DFT results

the Hubbard-I limit (on PBEsol, with multiplets scaled to measurement) predicts that Sm3Lu3MoTe2 [Amm2] has a height of the empty 4f level above the Fermi level of 0.69 eV and a valence of the lanthanide in the Hubbard-I limit of 3.
the Hubbard-I limit (on PBEsol, with multiplets scaled to measurement) gives SmGa2 [P6/mmm] a height of the empty 4f level above the Fermi level of 1.22 eV and a valence of the lanthanide in the Hubbard-I limit of 3.
the Hubbard-I limit (on PBEsol, with multiplets scaled to measurement) gives Sm3InC [Pm-3m] a height of the empty 4f level above the Fermi level of 1.44 eV and a valence of the lanthanide in the Hubbard-I limit of 3.